Calculated properties

Pb2NbSnO6 [P4/mmm, #123] by PW91 => DOS within ~0.2 eV of EF 0.358 states/eV per atom
Si3Ge2Sn [P3m1, #156], uniaxial [1-100] strain of +1% by PBE => V/N 24 A^3/atom
KCaCO3F [P-6m2, #187] by PBE => V/N 15 A^3/atom [expt.: volume = 14.34 Å³/atom (295 K, diffraction)]
β-Si3N4, under biaxial strain of -2.4% in the (0001) plane by HSE06@PBE => calculated bandgap energy 5.3 eV [expt.: unstrained Si3N4 (amorphous): band gap = 5.0 eV (approximate value)]
rock-salt PbSe by PBEsol (remark: doubtful: it includes the strain energy of another functional's geometry) => total energy with respect to the Cmcm structure -48.54 meV per atom
ordered Ba0.5Ca0.5HfO3 [Fm-3m, #225], at the lattice parameters of BaCaTi2O6 by rSCAN => electron band mass 0.45 m_e
KLiSbNbO6 [R3, #146] by r²SCAN => enthalpy of formation -2.2 eV/atom
LiCu4PBi2 [P4/mmm, #123] by PBEsol => enthalpy of formation 0.0 eV/atom
Li2PbMgP2O8 [P-3, #147], uniaxial [11-20] strain of +1.6% by PBE => V/N 11 A^3/atom
TiMoCN [P3m1, #156], uniaxial [1-100] strain of +0.5% by r²SCAN => calculated bandgap energy 0.0 eV
ordered AlAs0.5Sb0.5 [P-4m2, #115] by RPBE => directionally averaged hole effective mass (harmonic mean) 0.178 m_e, VRH shear modulus G 33.43 GPa, E_VRH 83.05 GPa, C11 105.2 GPa, C12 18.48 GPa
TiTa4VC4 [C2/m, #12], under biaxial strain of +2% in the (001) plane by r²SCAN => DOS within ~0.2 eV of EF 0.276 states/eV per atom
ordered Zr0.75Ti0.25PtSi [Pm, #6] by PET-MAD-S 1.6 (machine-learned potential) => VRH shear modulus G 83.79 GPa, E_VRH 216.1 GPa, VRH Poisson's ratio 0.289, polycrystalline longitudinal sound velocity 5.190 km/s, vt (polycrystal) 2.825 km/s, elastic-constant Debye temperature TD 372.3 K
TaNbCN [P3m1, #156] by PBE => enthalpy of formation -0.9 eV/atom
Al5C3N [P63/mmc], -1% uniaxial strain along [0001] by PBEsol => electron band mass 0.34 m_e
Li2TiO3 [Immm, #71] by PBE => energy relative to the ordered C2/c structure 21.00 meV per atom